First-principles data

crystal  space group  case  measured  method  atomic volume [Å3/atom]
trigonal MnOTeZn  P3m1  under biaxial strain of +2% in the (0001) plane  -  GGA-PBE  21
ScGa3O6  Cm  +2% biaxial strain in the (001) plane  -  PET-OMAD-S (machine-learned potential)  11
Sn4S2SeTe  Pm  -  -  LDA  26
trigonal S7SeSnW3  P3m1  -  -  GFN1-xTB (tight binding)  17
NbO2  I41/amd  -1% uniaxial strain along [110]  unstrained NbO2 (I41/a): volume = 11.72 Å³/atom (diffraction)  GGA-PBEsol  12
L12 NbRu3  Pm-3m  at 7.5 GPa  -  GGA-PBEsol  14
clausthalite (PbSe)  -  -1% [111] uniaxial strain  unstrained PbSe (Fm-3m): volume = 28.71 Å³/atom (diffraction)  LDA  27
cubic LaO3V  Pm-3m  -  volume = 11.96 Å³/atom (diffraction)  SevenNet-l3i5 (machine-learned potential)  12